First-principles data

When GeTe (R3m) is measured, the shear modulus is 20 GPa (resonant ultrasound spectroscopy at room temperature) and the Young's modulus is 50.9 GPa (resonant ultrasound spectroscopy at room temperature). Within PBEsol, cubic GeTe is found to have a shear modulus (Hill average) of 45.92 GPa, a Young's modulus (Hill average) of 108.3 GPa, an elastic constant C11 of 174.8 GPa, an elastic constant C12 of -2.86 GPa and an elastic constant C44 of 28.55 GPa.

Experiment gives AlSb (F-43m) at ambient pressure a shear modulus of 31.9 GPa and a Young's modulus of 83 GPa (polycrystal, 298 K). Within MACE-MPA-0 (machine-learned potential), wurtzite AlSb (at 0.5 GPa) is found to have a shear modulus (Hill average) of 24.34 GPa, a Young's modulus (Hill average) of 63.54 GPa, an elastic constant C11 of 88.84 GPa, an elastic constant C12 of 42.16 GPa, an elastic constant C13 of 33.33 GPa and an elastic constant C33 of 94.04 GPa.

Within r2SCAN+D3(BJ), ordered Cd₀.₂₅Zn₀.₇₅S (P4̄3m) (on the lattice of CdZn3Se4) is found to have a shear modulus (Hill average) of 27.87 GPa, a Young's modulus (Hill average) of 67.25 GPa, an elastic constant C11 of 63.93 GPa, an elastic constant C12 of 25.30 GPa and an elastic constant C44 of 35.64 GPa.

Ga₂AlInAsBi₃ (Cm) was studied in MACE-MPA-0 (machine-learned potential), where its shear modulus (Hill average) equals 14.97 GPa and its Young's modulus (Hill average) equals 39.99 GPa.

ordered AlTe₀.₅Se₀.₅ (R3m) was studied in PET-OMAD-S+D3(BJ) (machine-learned potential), where its shear modulus (Hill average) equals 18.65 GPa, its Young's modulus (Hill average) equals 47.37 GPa, its elastic constant C11 equals 82.41 GPa, its elastic constant C12 equals 23.82 GPa, its elastic constant C13 equals 13.43 GPa and its elastic constant C33 equals 52.78 GPa.

Measurements on WN (phase not stated) find a Young's modulus of 390 GPa (single crystal). Within PET-OMat-S (machine-learned potential), WN (P63/mmc) is found to have a shear modulus (Hill average) of 129.1 GPa, a Young's modulus (Hill average) of 348.1 GPa, an elastic constant C11 of 557.9 GPa, an elastic constant C12 of 302.6 GPa, an elastic constant C13 of 316.0 GPa and an elastic constant C33 of 468.1 GPa.

Experiment gives ZnO (P63mc) a shear modulus of 44.2 GPa (zincite, polycrystal, 298 K, 99% dense, ultrasonic interferometry), a Young's modulus of 120 GPa (303 K), a C11 of 209.7 GPa (single crystal), a C12 of 121.1 GPa (single crystal, 300 K) and a C13 of 105.1 GPa (single crystal, 300 K). wurtzite ZnO (P6₃mc) was studied in PBEsol, where its shear modulus (Hill average) equals 40.71 GPa, its Young's modulus (Hill average) equals 111.7 GPa, its elastic constant C11 equals 204.7 GPa, its elastic constant C12 equals 124.3 GPa and its elastic constant C13 equals 110.3 GPa.

Experiment gives Ti (Im-3m) a shear modulus of 15.3 GPa (β (bcc), 1273 K, average computed from measured single-crystal constants). Experiment gives Ti (hcp, P63/mmc) a Young's modulus of 110 GPa. Within SevenNet-0 (machine-learned potential), Ti (Im3̄m) is found to have a shear modulus (Hill average) of 7.10 GPa, a Young's modulus (Hill average) of 20.79 GPa, an elastic constant C11 of 97.01 GPa, an elastic constant C12 of 91.72 GPa and an elastic constant C44 of 13.41 GPa.

Within PET-OMat-S (machine-learned potential), VHfNa₂O₄ (P4/mmm) is found to have a shear modulus (Hill average) of 91.88 GPa, a Young's modulus (Hill average) of 229.2 GPa, an elastic constant C11 of 306.5 GPa, an elastic constant C12 of 65.56 GPa, an elastic constant C13 of 46.19 GPa and an elastic constant C33 of 444.5 GPa.

In the lab, SnO2 (P42/mnm) shows a shear modulus of 98 GPa (polycrystal, 293 K), a Young's modulus of 263 GPa (298 K) and a Poisson's ratio of 0.29 (298 K). cubic fluorite SnO₂ was studied in PBE, where its shear modulus (Hill average) equals 55.47 GPa, its Young's modulus (Hill average) equals 151.4 GPa, its elastic constant C11 equals 468.0 GPa, its elastic constant C12 equals 45.62 GPa, its elastic constant C44 equals 12.00 GPa and its Poisson's ratio (Hill average) equals 0.365.

Bi₂TlIn (P3m1) was studied in SevenNet-l3i5 (machine-learned potential), where its shear modulus (Hill average) equals 5.21 GPa, its Young's modulus (Hill average) equals 14.67 GPa, its elastic constant C11 equals 32.96 GPa, its elastic constant C12 equals 23.09 GPa, its elastic constant C13 equals 21.63 GPa and its elastic constant C33 equals 36.23 GPa.

Within SevenNet-l3i5 (machine-learned potential), SnCo (Pm3̄m) is found to have a shear modulus (Hill average) of 25.43 GPa, a Young's modulus (Hill average) of 72.34 GPa, an elastic constant C11 of 172.9 GPa, an elastic constant C12 of 145.7 GPa, an elastic constant C44 of 38.61 GPa and a Poisson's ratio (Hill average) of 0.422.

Within GFN1-xTB (tight binding), HfSi3C4 (P3m1) is found to have a shear modulus (Hill average) of 38.48 GPa, a Young's modulus (Hill average) of 107.0 GPa, an elastic constant C11 of 314.1 GPa, an elastic constant C12 of 102.1 GPa and an elastic constant C13 of 76.31 GPa.

Within SevenNet-0 (machine-learned potential), ordered Mg₀.₄Zn₀.₆O (R3m) is found to have a shear modulus (Hill average) of 41.48 GPa, a Young's modulus (Hill average) of 111.8 GPa, an elastic constant C11 of 198.2 GPa, an elastic constant C12 of 94.01 GPa, an elastic constant C13 of 77.28 GPa and an elastic constant C33 of 210.7 GPa.

Within MACE-MPA-0 (machine-learned potential), HfZr2Ti3N6 (Cm) is found to have a shear modulus (Hill average) of 132.9 GPa, a Young's modulus (Hill average) of 339.6 GPa, a Poisson's ratio (Hill average) of 0.277, a longitudinal speed of sound in a polycrystal of 7.584 km/s, a transverse speed of sound in a polycrystal of 4.210 km/s and an elastic Debye temperature of 630.4 K.

Al5ZnO8 (F-43m) was studied in MACE-MPA-0 (machine-learned potential), where its shear modulus (Hill average) equals 99.61 GPa, its Young's modulus (Hill average) equals 257.3 GPa, its elastic constant C11 equals 287.8 GPa, its elastic constant C12 equals 164.9 GPa, its elastic constant C44 equals 137.8 GPa and its Poisson's ratio (Hill average) equals 0.292.

ordered In₀.₅Ga₀.₅Se (P4/mmm) was studied in PET-OMAD-S (machine-learned potential), where its shear modulus (Hill average) equals 19.77 GPa, its Young's modulus (Hill average) equals 53.41 GPa, its elastic constant C11 equals 85.47 GPa, its elastic constant C12 equals 49.09 GPa, its elastic constant C13 equals 44.04 GPa and its elastic constant C33 equals 92.34 GPa.

Within MACE-MPA-0 (machine-learned potential), Pt₃Li (Pm3̄m) is found to have a shear modulus (Hill average) of 77.89 GPa, a Young's modulus (Hill average) of 203.0 GPa, an elastic constant C11 of 242.0 GPa, an elastic constant C12 of 136.9 GPa, an elastic constant C44 of 101.5 GPa and a Poisson's ratio (Hill average) of 0.303.

ordered ZnSe₀.₅S₀.₅ (P4̄m2) was studied in PBEsol, where its shear modulus (Hill average) equals 31.04 GPa, its Young's modulus (Hill average) equals 81.30 GPa, its elastic constant C11 equals 120.6 GPa, its elastic constant C12 equals 33.76 GPa and its elastic constant C13 equals 58.64 GPa.

LiSr3SbO6 (R-3c) was studied in r2SCAN+D3(BJ), where its shear modulus (Hill average) equals 55.18 GPa, its Young's modulus (Hill average) equals 140.3 GPa, its elastic constant C11 equals 191.5 GPa, its elastic constant C12 equals 78.79 GPa and its elastic constant C13 equals 47.55 GPa.

Within SevenNet-l3i5 (machine-learned potential), Ti₂Zr₃HfN₆ (P3̄m1) is found to have a shear modulus (Hill average) of 124.8 GPa, a Young's modulus (Hill average) of 321.6 GPa, an elastic constant C11 of 412.6 GPa, an elastic constant C12 of 173.8 GPa, an elastic constant C13 of 183.8 GPa and an elastic constant C33 of 372.6 GPa.

Within PBE, Zn₃HgS₃Se (P3m1) is found to have a shear modulus (Hill average) of 24.83 GPa, a Young's modulus (Hill average) of 65.41 GPa, an elastic constant C11 of 91.64 GPa, an elastic constant C12 of 43.09 GPa, an elastic constant C13 of 37.46 GPa and an elastic constant C33 of 119.7 GPa.

wurtzite Si₀.₅Ge₀.₅ was studied in LDA, where its shear modulus (Hill average) equals 62.15 GPa, its Young's modulus (Hill average) equals 150.2 GPa and its energy relative to the Pmc21 structure equals 20.37 meV/atom.

Within EAM (force field), Fe2Pt3Pd3 (P4mm) is found to have a shear modulus (Hill average) of 70.41 GPa, a Young's modulus (Hill average) of 191.7 GPa, an elastic constant C11 of 291.0 GPa, an elastic constant C12 of 202.6 GPa, an elastic constant C13 of 200.2 GPa and an elastic constant C33 of 287.3 GPa.

SnC (P6₃mc) was studied in PET-MAD-S 1.6 (machine-learned potential), where its shear modulus (Hill average) equals 85.93 GPa, its Young's modulus (Hill average) equals 212.8 GPa, its elastic constant C11 equals 262.4 GPa, its elastic constant C12 equals 90.58 GPa, its elastic constant C13 equals 55.11 GPa and its elastic constant C33 equals 292.2 GPa.

Within PET-OMat-S (machine-learned potential), Heusler AlRu₂Ta is found to have a shear modulus (Hill average) of 121.5 GPa, a Young's modulus (Hill average) of 310.4 GPa, an elastic constant C11 of 400.5 GPa, an elastic constant C12 of 148.7 GPa, an elastic constant C44 of 118.6 GPa and a Poisson's ratio (Hill average) of 0.278.

Al₂GaAsSb₂ (P3m1) was studied in PET-OMAD-S (machine-learned potential), where its shear modulus (Hill average) equals 29.36 GPa, its Young's modulus (Hill average) equals 74.56 GPa, its elastic constant C11 equals 98.57 GPa, its elastic constant C12 equals 34.62 GPa, its elastic constant C13 equals 27.58 GPa and its elastic constant C33 equals 109.0 GPa.

GaLiSe₂ (Ibam) was studied in MACE-MPA-0 (machine-learned potential), where its shear modulus (Hill average) equals 9.63 GPa and its Young's modulus (Hill average) equals 24.30 GPa.

Within MACE-MPA-0 (machine-learned potential), LaSc2N3 (P-3m1) (on the lattice of YSc2N3) is found to have a shear modulus (Hill average) of 117.1 GPa, a Young's modulus (Hill average) of 296.9 GPa, an elastic constant C11 of 344.8 GPa, an elastic constant C12 of 123.8 GPa, an elastic constant C13 of 153.8 GPa and an elastic constant C33 of 368.6 GPa.

Al₂NAs (P3m1) was studied in PET-OMAD-S (machine-learned potential), where its shear modulus (Hill average) equals 31.30 GPa, its Young's modulus (Hill average) equals 84.93 GPa, its elastic constant C11 equals 129.6 GPa, its elastic constant C12 equals 82.08 GPa, its elastic constant C13 equals 69.50 GPa and its elastic constant C33 equals 198.3 GPa.

FeMn₂AuO₄ (Pmmm) was studied in MACE-MPA-0 (machine-learned potential), where its shear modulus (Hill average) equals 35.81 GPa and its Young's modulus (Hill average) equals 99.06 GPa.

Within PBE+D3(BJ), InBAsSb (R3m) is found to have a shear modulus (Hill average) of 40.18 GPa, a Young's modulus (Hill average) of 101.0 GPa, an elastic constant C11 of 122.4 GPa, an elastic constant C12 of 38.97 GPa, an elastic constant C13 of 34.86 GPa and an elastic constant C33 of 167.3 GPa.